Computed values

As measured, unstrained Ge2N2O (Cmc21) has a volume of 13.68 Å³/atom (diffraction). According to PBEsol, Ge2N2O [#36] ((001) biaxial strain, ε = -1.6%) has a volume of 13 A^3/atom.
At the PET-OMat-S (machine-learned potential) level, Si3Ge2Sn [Imm2] (+0.5% biaxial strain in the (001) plane) shows a volume of 24 A^3/atom.
According to PBEsol, Hf2ZrNbSi4 [Pmm2] has a volume of 17 A^3/atom.
According to PET-OMAD-S (machine-learned potential), BaBiNaO6Ti [#216] has a volume of 13 A^3/atom.
According to PBEsol, VPd3Ni2SiGe2 [Pm] (+2.4% biaxial strain in the (001) plane) has a volume of 14 A^3/atom.
According to PET-MAD-S 1.6+D3(BJ) (machine-learned potential), silver hydrogen difluoride (AgHF2) [#166] has a volume of 14 A^3/atom.
Experiment gives unstrained Ti2O3 (R-3c) a volume of 10.44 Å³/atom (diffraction). At the GFN1-xTB (tight binding) level, corundum-type dititanium trioxide ((10-10) biaxial strain, ε = +1%) shows a volume of 10 A^3/atom.
In experiments on unstrained CoFe (Pm-3m), the volume is 11.66 Å³/atom (diffraction). At the MACE-MPA-0 (machine-learned potential) level, CoFe [#164] ((10-10) biaxial strain, ε = -1.5%) shows a volume of 12 A^3/atom.
According to GFN1-xTB (tight binding), zincblende beryllium selenide has a volume of 17 A^3/atom.
At the rigid-ion Morse (force field) level, ZrTi3O8 [P-4m2] (at 16 GPa) shows a volume of 11 A^3/atom.
According to MACE-MPA-0 (machine-learned potential), TiSiC2 [P3m1] (+1.6% biaxial strain in the (11-20) plane) has a volume of 12 A^3/atom.
At the PBEsol level, O6ScSr2Ta [#15] shows a volume of 13 A^3/atom.